First-principles data

When Ni₂CoB₃ [Cmcm, No. 63] is calculated with r2SCAN, the bulk modulus is 286 GPa.
When NbPdO₄ [Pc, No. 7] is calculated with r2SCAN (remark: the magnetic order is undecided), the largest atomic moment is 0.06 μB, the magnetisation is 0.01 T, the size of the spin polarisation at Fermi level is 25 % and the lead of parallel spins over the best other order is 1 meV per magnetic atom.
We ran r2SCAN on beryllium silicate (Be₂SiO₄) [Pc, No. 7] and found that its computed band gap is 6.8 eV. As measured, Be2SiO4 (R-3) has a band gap of 8.5 eV (single crystal, 300 K, estimate from VUV reflection and luminescence excitation spectra).
When IrCaO₄ [Pbcn, No. 60] is calculated with HSE06, the computed least direct gap is 2.08 eV.
When zirconyl nitrate (ZrO(NO₃)₂) [Pnma, No. 62] is calculated with r2SCAN+rVV10, the computed least direct gap is 3.81 eV.
We ran r2SCAN on Mn₂Nb₃C [P4₁32, No. 213] and found that its bulk modulus is 167 GPa.
When AlFe₄Y₂Si₃ [Amm2, No. 38] is calculated with r2SCAN, the net moment is 1.0 μB/atom.
We ran r2SCAN+U on dysprosium chromite (DyCrO₃) [R3c, No. 161] and found that its volume is 11 Å³/atom. As measured, DyCrO3 (Pnma) has a volume of 10.97 Å³/atom (diffraction).
We ran r2SCAN on WSiB [P63mc] and found that its volume is 12 Å³/atom.
We ran r2SCAN+U on the (011̄1) face of TcTi₂Mn₃O₉ [P3c1, No. 158] and found that its surface energy is 1.4 J/m2.
When the (0 1 0) face of InCd₅Sb₂As₃ [Cc, No. 9] is calculated with r2SCAN+rVV10, the surface energy is 0.6 J/m2.
We ran r2SCAN+rVV10 on In₅As₄P [P2₁, No. 4] and found that its density is 5.45 g/cm³, its energy above competing phases is 8 meV/atom and its cohesive energy is 3.25 eV/atom.
We ran PBEsol+DMFT at 600 K with a fixed double counting, paramagnetic on RbBa5Nb2Te10 [I422] (double counting: fixed, bands: pbesol, kelvin: 600) and found that its paramagnet's gap by DMFT is 0.0 eV, its mass enhancement by DMFT is 1.27, its electronic heat capacity coefficient γ by DMFT, per formula unit is 40.8 mJ/(mol K²), its paramagnet's largest lasting local moment along one axis by DMFT is 0.44 μB and its largest instantaneous local moment along one axis by DMFT is 1.77 μB.
We ran r2SCAN on the (1 1 2) face of Be₂Co₂Sm [I4/mmm, No. 139] and found that its work function is 3.7 eV.
We ran r2SCAN on ZnMn₂Si₃ [Amm2, No. 38] and found that its volume is 11 Å³/atom.
We ran r2SCAN on WInO [P3̄, No. 147] and found that its net moment is 0.0 μB/atom.